compound	symmetry	case	method	second-order elastic constant C$_{33}$ [GPa]	second-order elastic constant C$_{44}$ [GPa]	second-order elastic constant C$_{66}$ [GPa]	lab value
V$_6$BaO$_{11}$	#194	-	r²SCAN+rVV10	302	98.9	91.1	-
B3 AlP	-	-	PBE+D3	130	61.8	61.8	-
body-centered cubic K	-	-	vdW-DF-cx	3.8	2.7	2.7	C44 = 1.88 GPa (single crystal, 298 K, adiabatic)
BiMn2O5	Pbam	-	r²SCAN+D3	296	85.7	73.0	-
hcp Sc	P63/mmc	-	optB86b-vdW	106	31.5	33.2	C33 = 107 GPa (hexagonal, single crystal, 298 K), C44 = 27.7 GPa (single crystal), C66 = 29.8 GPa (hcp, 300 K)
CdSb	#61	-	BLYP	49.8	13.7	15.6	-
matlockite-type SrClF	P4/nmm	-	DFT-PBEsol	77.2	28.0	30.5	C33 = 76.8 GPa (ultrasonic and Brillouin scattering), C44 = 28.7 GPa (ultrasonic and Brillouin scattering), C66 = 31.5 GPa (ultrasonic and Brillouin scattering)
scheelite-type MoBaO$_4$	-	-	vdW-DF3-opt2	86.2	28.9	35.6	-
zincblende InAs	#216	-	vdW-DF2	55.3	27.6	27.6	C44 = 39.6 GPa
wurtzite AlN	-	-	revPBE+D3	355	112	122	C33 = 389 GPa (wurtzite, 298 K), C44 = 125 GPa (wurtzite, 298 K), C66 = 135 GPa (wurtzite, 300 K)
mullite-type PbAlO$_4$B	-	-	PBE+D3	148	86.7	55.1	-
rock-salt CaTe	Fm-3m	-	DFT (LDA)	104	19.9	19.9	-
Ni$_2$SiO$_4$ spinel	-	-	vdW-DF-cx	351	84.4	84.4	C44 = 106 GPa (spinel, single crystal, 298 K)
h-MnLuO$_3$	#185	-	DFT-PBE	327	93.6	55.0	-
PdErSb	#216	-	revPBE+D3	165	54.8	54.8	-
Fe$_4$PrP$_{12}$	#204	-	DFT-PBEsol	355	120	120	-
skutterudite RhAs$_3$	-	-	rVV10	204	64.2	64.2	-
Al	#225	-	MS2	118	30.9	30.9	C44 = 28.5 GPa (single crystal, 293 K, ultrasonic)
rocksalt SmS	#225	4f in valence	r²SCAN+rVV10	163	29.3	29.3	C44 = 26.9 GPa (cubic)
triclinic WCuO$_4$	-	-	PBE0	186	79.0	72.8	-
hcp Cd	-	-	DFT (r2SCAN)	38.3	15.9	39.9	C33 = 51.3 GPa (hcp, single crystal), C44 = 18.5 GPa (hexagonal, single crystal, 293 K, ultrasonic), C66 = 36.5 GPa (hexagonal, single crystal)
Al$_2$Fe$_3$Si$_3$O$_{12}$ garnet	-	-	HSEsol	320	84.0	84.0	C44 = 94.4 GPa (almandine garnet, single crystal, 293 K, natural garnet)
hawleyite (CdS)	-	-	MS2	72.6	25.5	25.5	-
γ-CuBr	F-43m	-	DFT (LDA)	74.5	21.2	21.2	C44 = 14.7 GPa